DFT results

| Formula | Symmetry | Case | experiment | Functional | Remark | Result |
|---|---|---|---|---|---|---|
| ZrGa4C4 | P-3m1 | - | - | r²SCAN, with independent particles | - | film k at 365 nm 0.93; n_film(365 nm) 3.45 |
| TaDyN₂(112) surface | Pnma | - | - | r2SCAN meta-GGA | - | work function φ 3.62 eV |
| ordered Mg₀.₂₅Zn₀.₇₅O | Cm | - | Mg0.25Zn0.75O (alloy, P63mc): band gap 3.83 eV (film, optical absorption) | r2SCAN meta-GGA | - | calculated energy gap 1.79 eV |
| InCdSbTe | R3m | - | - | HSEsol | - | net magnetization 0.00 μ_B/atom |
| wurtzite-derived Mg₂SbN₃ | Cmc2₁ | temperature: 300 | - | Boltzmann equation in PBEsol | - | average lattice thermal conductivity at 300 K from the Boltzmann transport equation (PBEsol) 37.21 W/m-K; smallest principal value of the PBEsol BTE lattice thermal conductivity tensor at 300 K 33.73 W/m-K; PBEsol-BTE phonon thermal conductivity anisotropy factor (maximum/minimum) at T = 300 K 1.29; average phonon linewidth-to-frequency ratio at 300 K from the Boltzmann transport equation with PBEsol 0.53 %; fraction of lattice thermal conductivity due to wave-like tunneling at 300 K from the Boltzmann transport equation with PBEsol 0.41 % |
| Ru₂Mo | C2/m | - | - | r²SCAN, from the Fermi surface | - | ⟨ω_p⟩ 5.55 eV |
| calcite calcium carbonate | - | - | - | r²SCAN+rVV10 | - | net magnetization 0.00 μ_B/atom |
| CuNi2Mn3(PO4)6 | R3 | - | - | r2SCAN meta-GGA | - | compression modulus 130 GPa |
| La₃Si₂O(101) surface | C2/c | - | - | r2SCAN meta-GGA | - | work function φ 2.95 eV |
| MgHfN2 | I41/amd | - | - | AMSET without the carriers' screening of phonons (r²SCAN's bands fitted to HSE06's, with spin-orbit coupling) | - | μ_h (AMSET, 600 K) 23 cm²/(V s); (S²σ)_max for hole doping (AMSET, T = 600 K) 7.5 μW/(cm K²); AMSET thermopower at 600 K for 10¹⁹ cm⁻³ hole doping 329 μV/K; peak p-type ZT at 600 K with an assumed lattice thermal conductivity 0.32; second-best-axis μ_p at 600 K computed with AMSET 24 cm²/(V s); inverse hole lifetime due to polar phonons in the impurity-free crystal at 600 K 113.4 per ps |
| Zn₂Si₂AsP₃ | C2 | temperature: 600, bands: hse06, carriers: holes, doping: 19 | - | phonons at Γ and the response to a field (r²SCAN) | - | static dielectric constant ε_s (AMSET input) 11.6; effective polar-optical-phonon (POP) energy 46 meV |
| NaP₂ | C2/m | - | - | strained cells' stresses (r²SCAN) | - | input longitudinal modulus for the AMSET calculation 62 GPa |
| Al₆Ti₇ | R-3m | - | - | r2SCAN meta-GGA | - | maximum atomic magnetic moment μ_max 0.65 Bohr magnetons; net magnetization 0.02 T; abs(P(E_F)) 9 % |
| Na4Cd3In | P-4m2 | - | - | r2SCAN meta-GGA | - | volume per atom 23.9 A^3/atom |
| Ga₂CaI₆ | R3 | - | - | r²SCAN+rVV10 | - | modulus of rigidity 7 GPa; Young's modulus E 17 GPa |
| Y₅SbTe₄ | I4/mmm | - | - | r2SCAN meta-GGA | - | ρ_calc 6.05 g/cm³; energy above the convex hull of competing phases 22 meV atom⁻¹; cohesive energy of the solid 4.74 eV per atom; DOS at E_F 0.45 per eV per atom |
| tetragonal zircon bismuth vanadate | I4₁/amd | - | - | r2SCAN meta-GGA | - | ε_elec from r2SCAN 5.33 |
| CoLu₂Ge₂ | C2/m | - | - | r2SCAN meta-GGA | - | ρ_calc 10.03 g/cm³; energy above the convex hull of competing phases 12 meV atom⁻¹; cohesive energy of the solid 4.96 eV per atom; DOS at E_F 0.47 per eV per atom |
| Ge₂Te₃ | P-31m | - | - | r²SCAN+D4 | without scattering by electrons | r2SCAN phonon thermal conductivity in the a direction at 300 K from Boltzmann transport theory 2.33 W/m-K; phonon thermal conductivity along b at 300 K from r²SCAN Boltzmann transport calculations 2.33 W/m-K; lattice contribution to the c-axis thermal conductivity at 300 K from Boltzmann transport theory at the r2SCAN level 0.83 W/m-K; isotopically pure average lattice thermal conductivity at 300 K (r2SCAN, BTE) 1.84 W/m-K; largest principal value of the lattice thermal conductivity tensor at 300 K from r²SCAN with van der Waals interactions 2.3 W/m-K |
| Zr₈O₃N₄ | R-3m | - | - | r2SCAN meta-GGA | - | ρ_calc 7.19 g/cm³; energy above the convex hull of competing phases 103 meV atom⁻¹; cohesive energy of the solid 7.00 eV per atom; DOS at E_F 0.37 per eV per atom |
| Na₂PO₃ | C2/m | - | - | HSE06 hybrid DFT | - | calculated energy gap 5.91 eV |
| AlTc₂ | I4/mmm | - | density 8.895 g/cm³ (X-ray) | DFT (PBEsol) | - | ρ_calc 8.96 g/cm³; energy above the convex hull of competing phases -99 meV atom⁻¹; DOS at E_F 0.57 per eV per atom |
| Li₂ZnGeO₄ (lithium zinc germanate) | Pc | - | - | r²SCANh | - | volume per atom 10.7 A^3/atom |
| Li2NiMn(PO4)2 | P21/m | - | - | r²SCAN+U | - | compression modulus 100 GPa |
| Ni₂₁Ge₂B₆ | Fm-3m | - | - | r2SCAN meta-GGA | - | volume per atom 9.6 A^3/atom |
| Tl₂Y₆C | Fm-3m | - | - | r2SCAN meta-GGA | the magnetic order is undecided | net magnetization 0.13 μ_B/atom |
| CrB-type ZrAl | Cmcm | (001) surface | - | r²SCAN+rVV10 | - | work function φ 3.90 eV |
| SbSiSe | P-1 | - | - | r²SCAN+rVV10 | - | modulus of rigidity 13 GPa; Young's modulus E 31 GPa |
| In₅Te₆(10-1) surface | C2/m | - | - | r²SCAN+rVV10 | - | specific surface energy 0.38 J m-2 |
| FeAsTe | P2₁/c | - | - | DD-r²SCANH with spin-orbit coupling | - | calculated energy gap 1.20 eV |
| C40 niobium disilicide | P6₂22 | - | resistivity 50.4 μΩ cm (bulk material, depends strongly on preparation) | r2SCAN meta-GGA | - | ρ(300 K) 30.9 uOhm cm |
| ZrSr₂O₄ | P4₂/ncm | - | - | r2SCAN meta-GGA | - | ρ_calc 5.08 g/cm³; energy above the convex hull of competing phases 14 meV atom⁻¹; cohesive energy of the solid 6.35 eV per atom |